{"compound": "C6H4N6Se2", "space_group": "P-1", "method": "r2SCAN+D4", "B_0 [GPa]": 16}
{"compound": "Y2Zr5O13", "space_group": "P1", "method": "DFT (r2SCAN)", "B_0 [GPa]": 212}
{"compound": "P3N5", "space_group": "P21/c", "method": "DFT (r2SCAN)", "B_0 [GPa]": 89, "experimental value": "P3N5 (Imm2): bulk modulus 130.3 GPa (powder, high-pressure XRD)"}
{"compound": "CaMn4C4", "space_group": "I4/m", "method": "DFT (r2SCAN)", "B_0 [GPa]": 147}